Calculated properties

PBEsol gives tetragonal SrAgIn2Ge (strontium silver indium germanide) (I4mm) a DOS near EF (about ±0.2 eV) of 0.244 states/eV per atom, a ħω_p (directional average) of 4.294 eV, a Drude ħω_p (ab-plane component) of 5.006 eV, a c-axis unscreened plasma energy of 2.279 eV, a direction-averaged ρλ of 24.62 10⁻¹⁶ Ω m² and a ρ0λ within the basal plane of 18.28 10⁻¹⁶ Ω m².

WC predicts that Sc2SeP (P63/mmc) has a DOS near EF (about ±0.2 eV) of 0.457 states/eV per atom.

LDA predicts that tetragonal Ca2RhCuN (calcium rhodium copper nitride) (P4/mmm) has a DOS near EF (about ±0.2 eV) of 0.395 states/eV per atom.

r2SCAN predicts that trigonal intermetallic Ba2Au (P-3m1) has a DOS near EF (about ±0.2 eV) of 0.828 states/eV per atom, a ⟨vF⟩ of 4.300 10⁵ m/s, a ħω_p (directional average) of 2.996 eV, a Drude ħω_p (ab-plane component) of 2.910 eV, a c-axis unscreened plasma energy of 3.159 eV and a direction-averaged ρλ of 25.76 10⁻¹⁶ Ω m².

HSE06 predicts that cubic intermetallic HfZn3 (Pm-3m) has a DOS near EF (about ±0.2 eV) of 0.510 states/eV per atom, a ⟨vF⟩ of 5.803 10⁵ m/s, a GH of 34.31 GPa, a Hill-averaged Young's modulus of 92.52 GPa, an elastic stiffness coefficient c11 of 112.4 GPa and an elastic stiffness coefficient c12 of 96.45 GPa.

In experiments on unstrained Co2FeSi (L2_1 full Heusler, Fm-3m), the ordered moment is 2.6 μB (for Fe, 300 K, XMCD at L2). rSCAN gives full-Heusler Co2FeSi (+0.75% biaxial strain parallel to (001)) a DOS near EF (about ±0.2 eV) of 0.202 states/eV per atom, a ⟨vF⟩ of 8.051 10⁵ m/s, a degree of spin polarisation around EF of 43.03 % and a largest atomic spin magnetic moment of 3.100 μB.

PBEsol predicts that CuAl (Pm) has a DOS near EF (about ±0.2 eV) of 0.281 states/eV per atom.

MS0 gives hexagonal intermetallic VPtGa (P6_3/mmc) (remark: not the ground state; doubtful) a DOS near EF (about ±0.2 eV) of 0.930 states/eV per atom.

WC predicts that WC-type MoP (under biaxial strain of +1.5% in the (0001) plane, other dimensions fixed) has a DOS near EF (about ±0.2 eV) of 0.428 states/eV per atom, a ⟨vF⟩ of 5.776 10⁵ m/s, a strain energy per atom of 9.666 meV per atom and a ⟨σ∥⟩ (tension positive) of 6.774 GPa.

PBEsol gives trigonal BaSi2 (uniaxial strain ε = -2.4% along [0001]) a DOS near EF (about ±0.2 eV) of 0.414 states/eV per atom, a ⟨vF⟩ of 5.762 10⁵ m/s, a strain energy per atom of 2.657 meV per atom and a uniaxial stress (tension positive) of -1.509 GPa.

rVV10 predicts that trigonal ZrTaSeTe3 (P3m1) (+1% biaxial strain parallel to (0001)) has a DOS near EF (about ±0.2 eV) of 0.545 states/eV per atom, a strain energy per atom of 1.770 meV per atom and a ⟨σ∥⟩ (tension positive) of 0.968 GPa.

TM predicts that tetragonal intermetallic ScTi2Al4 (I4/mmm) has a DOS near EF (about ±0.2 eV) of 0.906 states/eV per atom.